First-principles data

crystal  space group  case  experiment  method  remark  atomic volume [Å3/atom]
Au₂AgSn₄  R3̄m, no. 166  at 1.5 GPa  -  r2SCAN  -  23.6
Al₂Si₂O₇  Fd3̄m, no. 227  -  -  PET-OMat-S (machine-learned potential)  -  8.5
SrCaZnP2  Cmc21  -1% biaxial strain in the (001) plane  -  PET-OMat-S+D3(BJ) (machine-learned potential)  -  22.3
Ti₂ReIr₂CoAl₂  P4̄m2, no. 115  -  -  r2SCAN  -  13.9
VCdI₄  C2/m, no. 12  -  -  r²SCAN+D3(BJ)  -  34.4
L10 AuCu  -  biaxially strained by -4.5% in the (100) plane  unstrained AuCu (P4/mmm): volume = 14.39 Å³/atom (diffraction)  rev-vdW-DF2  -  14.5
C₁₂H₁₈Cd₂Cl₄N₆Te₂  P1̄, no. 2  -  -  PET-OMat-S+D3(BJ) (machine-learned potential)  -  12.8
Ti₂Ag₅  R3̄m, no. 166  -  -  r2SCAN  -  17.3
Mg₂Hf₂SbAs  Cmcm, no. 63  biaxially strained by +1% in the (001) plane  -  PBEsol  -  21.5
CaMoMnP₂  I4̄m2, no. 119  -  -  PBEsol  -  16.1
ZrNb₂C₂  Immm, no. 71  -  -  r²SCAN+SOC  -  14.2
LuAlTa₂O₈  P2, no. 3  -  -  PBEsol  -  11.3
HgO  F4̄3m, no. 216  -  HgO (Imm2): volume = 16.13 Å³/atom (diffraction)  rev-vdW-DF2  doubtful  18.2
Pb₂SiC  R3m, no. 160  -  -  r2SCAN  -  21.8
CH4P2Se  P21212  at 0.5 GPa  -  LDA  -  12.9
Zr₈Zn₄InGa₃  Immm, no. 71  biaxially strained by -4.5% in the (010) plane  -  PBEsol  -  17.7
Hf2GeSiO8  I-4  +1% biaxial strain in the (001) plane  -  r2SCAN  -  10.1
Cu3CS4  I-42m  +1% uniaxial strain along [001]  -  PBEsol  -  15.0
MnCr2SnSe6  R3  -  -  MACE-MPA-0 (machine-learned potential)  -  22.3
Sb₃S₃O₂  I4/mmm, no. 139  biaxially strained by -1.5% in the (001) plane  -  SevenNet-0+D3(BJ) (machine-learned potential)  -  18.6
TiMnFePt  F-43m  +2.25% biaxial strain in the (001) plane  -  r2SCAN  doubtful  14.3
WCoNiCu  Pmmm, no. 47  -  -  HSEsol  -  11.6
V2Cr3Ru  R-3m  -  -  MACE-MPA-0 (machine-learned potential)  -  12.9
Pb2Zn2SeTe3  P-4m2  at 3 GPa  -  PBEsol  -  31.1